| compound | space group | case | theory | remark | electronic permittivity | lab value |
|---|---|---|---|---|---|---|
| orthorhombic GdAlO$_{3}$ | - | - | DFT (PBEsol) | on the crystal relaxed again in that | 4.57 | - |
| γ-CuBr | No. 216 | - | RPBE | - | 5.76 | electronic permittivity = 4.4 (optical dielectric constant) |
| BaNiF$_{4}$ | No. 36 | crystal structure from r2SCAN with D4 dispersion | hybrid DFT (HSE06) | on the structure from r²SCAN+D4 | 2.40 | - |
| niningerite (MgS) | - | - | DFT (r2SCAN) | - | 4.90 | electronic permittivity = 5.1 (rock salt) |
| zinc-blende GaP | F-43m | - | HSEsol | - | 8.99 | electronic permittivity = 9.1 (optical dielectric constant) |
| CaFeSi2O6 | C2/c | on the r2SCAN+U structure | hybrid DFT (HSE06) | on the structure from r²SCAN+U | 3.00 | - |
| celestine (SrSO$_{4}$) | - | geometry: r2SCAN | hybrid DFT (HSE06) | on the structure from r²SCAN | 2.62 | - |
| scheelite CaWO$_{4}$ | - | - | HSEsol | - | 3.51 | electronic permittivity = 3.75 (scheelite, along c) |
| siderite (FeCO$_{3}$) | - | - | hybrid DFT (HSE06) | - | 3.17 | - |
| Ba$_{3}$Sr$_{2}$Ti$_{5}$O$_{15}$ | No. 12 | - | hybrid DFT (HSE06) | - | 5.30 | - |
| tetragonal ZnF$_{2}$ | - | crystal structure from r2SCAN with D4 dispersion | DFT (r2SCAN) | - | 2.42 | - |
| chalcopyrite CdSiAs$_{2}$ | - | - | PBE0 | - | 10.3 | electronic permittivity = 11.6 (in the basal plane) |
| B3 BeTe | - | - | DFT-LDA | - | 7.50 | electronic permittivity = 6.9 |
| CaCuP$_{2}$O$_{7}$ | No. 14 | - | RPBE | - | 3.48 | - |
| perovskite KMgF3 | Pm-3m | - | PBE0 | - | 1.98 | electronic permittivity = 1.85 (single crystal, infrared reflectivity at room temperature) |
| Be$_{3}$Al$_{2}$Si$_{6}$O$_{18}$ | No. 192 | geometry: r2SCAN | r2SCAN with independent particles and r2SCAN's gap | - | 2.46 | - |